Computed values

In the lab, Rb(H2SeO3)(HSeO3) (P212121) shows a = 5.919, b = 6.252, c = 17.951 Å (diffraction, on the paper's own axes). According to optB86b-vdW, Rb(H2SeO3)(HSeO3) (P212121) has an a-axis length of 5.915 Å, a cell parameter along the b axis of 6.178 Å and a c of 17.782 Å.

As measured, UB4 (P4/mbm) has a = 7.08, c = 3.978 Å (ThB4 type, X-ray diffraction). According to r2SCAN-L, uranium tetraboride (#127) has an a-axis length of 7.031 Å and a c of 3.963 Å.

When Hg3AsS4Cl (P63mc) is measured, a = 7.451, c = 9.003 Å (hexagonal). At the revPBE level, Hg3AsS4Cl (#186) (remark: it relaxed far from the starting structure) shows an a-axis length of 7.587 Å and a c of 13.637 Å.

In the lab, Na2SrGeS4 (R3c) shows a = 23.543, c = 6.946 Å (296 K, diffraction). At the r2SCAN-L level, Na2SrGeS4 (#161) shows an a-axis length of 23.558 Å and a c of 6.926 Å.

In experiments on LaPt2 (Fd-3m), a = 7.776 Å (C15). According to r2SCANh, C15 LaPt2 (#227) has an a-axis length of 7.808 Å.

Measurements on ScCo2 (Fd-3m) find a = 6.921 Å (C15 Cu2Mg type). According to optB88-vdW, ScCo2 (Fd-3m) has an a-axis length of 6.851 Å.

Experimentally, Sn2Ta2O7 (Fd-3m) has a = 10.47 Å (diffraction). According to rVV10, pyrochlore Sn2Ta2O7 has an a-axis length of 10.761 Å.

According to B3LYP, MgFe2O4 (Imma) has an a-axis length of 5.953 Å, a cell parameter along the b axis of 5.962 Å and a c of 8.401 Å.

Experimentally, SrAuSi3 (I4mm) has a = 4.409, c = 9.947 Å. According to revTPSS, SrAuSi3 (I4mm) has an a-axis length of 4.413 Å and a c of 9.789 Å.

In the lab, VAl3 (I4/mmm) shows a = 3.78, c = 8.321 Å (D022). At the r2SCAN0 level, D022 vanadium trialuminide (#139) shows an a-axis length of 3.717 Å and a c of 8.207 Å.

Experimentally, CuCrO2 (R-3m) has a = 2.973, c = 17.1 Å (diffraction). According to MS2, mcconnellite (cuprous chromite) has an a-axis length of 2.953 Å and a c of 17.147 Å.

When Cu3NbSe4 (P-43m) is measured, a = 5.654 Å (powder). At the DFT (r2SCAN) level, sulvanite-type copper niobium selenide shows an a-axis length of 5.663 Å.

At the rev-vdW-DF2 level, Na2In2GeSe6 (#9) shows an a-axis length of 12.767 Å, a cell parameter along the b axis of 8.165 Å, a c of 12.904 Å and a lattice angle β of 108.97 degrees.

Experimentally, NbNi3 (Pmmn) has a = 4.26, b = 5.116, c = 4.565 Å (diffraction, on the paper's own axes). According to r2SCAN-L, NbNi3 (Pmmn) has an a-axis length of 4.236 Å, a cell parameter along the b axis of 5.099 Å and a c of 4.537 Å.

Experiment gives CaFe4Sb12 (Im-3) a = 9.171 Å (skutterudite). According to vdW-DF-cx, CaFe4Sb12 skutterudite has an a-axis length of 9.095 Å.

Experimentally, SrFe12O19 (P63/mmc) has a = 5.884, c = 23.063 Å (M-type). At the PBE+U level, SrFe12O19 (P63/mmc) shows an a-axis length of 5.957 Å and a c of 23.311 Å.

Measurements on Fe3Pt (Pm-3m) find a = 3.727 Å (Cu3Au type (L1_2)). According to DFT (PBEsol), L12 Fe3Pt (Pm-3m) has an a-axis length of 3.630 Å.

In experiments on Fe2CoSi (F-43m), a = 5.64 Å (polycrystal, 295 K, powder X-ray diffraction). At the OFR2 level, XA-type Fe2CoSi shows an a-axis length of 5.545 Å.

According to r2SCAN0, NaV2O4 (#15) has an a-axis length of 11.700 Å, a cell parameter along the b axis of 5.790 Å, a c of 5.024 Å and a lattice angle β of 107.55 degrees.

Experiment gives CdSc2S4 (Fd-3m) a = 10.726 Å (experimental value from ICSD). At the HSE06+D3 level, CdSc2S4 (Fd-3m) shows an a-axis length of 10.636 Å.

As measured, Zn3In2S6 (P3m1) has a = 3.87, c = 18.9 Å (diffraction). At the PBE0 level, Zn3In2S6 (#156) shows an a-axis length of 3.893 Å and a c of 18.203 Å.

At the DFT (r2SCAN) level, K3Nb2AsSe11 (#9) shows an a-axis length of 15.082 Å, a cell parameter along the b axis of 13.165 Å, a c of 10.046 Å and a lattice angle β of 100.16 degrees.

As measured, AgInS2 (I-42d) has a = 5.828, c = 11.19 Å (chalcopyrite, 298 K, low-temperature form). At the optB88-vdW level, chalcopyrite silver indium sulfide (#122) shows an a-axis length of 5.927 Å and a c of 11.409 Å.

Experiment gives NbI5 (P-1) a = 7.591, b = 10.322, c = 6.977 Å (X-ray diffraction, on the paper's own axes). According to revTPSS, NbI5 (P-1) has an a-axis length of 7.293 Å, a cell parameter along the b axis of 7.836 Å, a c of 10.513 Å, an interaxial angle alpha of 109.51 degrees, a lattice angle β of 91.16 degrees and a unit cell angle ∠(a, b) of 115.86 degrees.

At the AM05 level, BaLa2In2S7 (#55) shows an a-axis length of 11.548 Å, a cell parameter along the b axis of 12.315 Å and a c of 4.052 Å.

In the lab, CrOCl (Pmmn) shows a = 3.179 Å (on the paper's own axes). At the r2SCAN+U+rVV10 level, chromium(III) oxychloride (#59) shows an a-axis length of 3.190 Å, a cell parameter along the b axis of 3.858 Å and a c of 7.706 Å.

When Cs3Sb2Br9 (P-3m1) is measured, a = 7.93, c = 9.716 Å. At the r2SCAN+D3 level, Cs3Sb2Br9 (P-3m1) shows an a-axis length of 7.873 Å and a c of 9.709 Å.

As measured, Er (P63/mmc) has a = 3.56, c = 5.59 Å (hexagonal). According to optB86b-vdW, erbium (#194) has an a-axis length of 3.534 Å and a c of 5.481 Å.

As measured, Zr2Ni (I4/mcm) has a = 6.483, c = 5.267 Å (CuAl2 (C16) type, 298 K). At the B3LYP level, C16 Zr2Ni (#140) shows an a-axis length of 6.493 Å and a c of 5.349 Å.

Measurements on Cs2CuCl4 (Pnma) find a = 9.65, b = 7.48, c = 12.26 Å (orthorhombic, single crystal, 0.3 K, Pnma setting, diffraction, on the paper's own axes). At the vdW-DF2 level, cesium tetrachlorocuprate (#62) shows an a-axis length of 9.973 Å, a cell parameter along the b axis of 7.732 Å and a c of 12.596 Å.

Experimentally, SrTe (Fm-3m) has a = 6.659 Å (rock-salt (B1)). According to PBE0, NaCl-type strontium telluride has an a-axis length of 6.698 Å.

Experimentally, ScAg2 (I4/mmm) has a = 3.519, c = 8.992 Å (MoSi2 type). According to HSEsol, ScAg2 (#139) has an a-axis length of 3.502 Å and a c of 8.865 Å.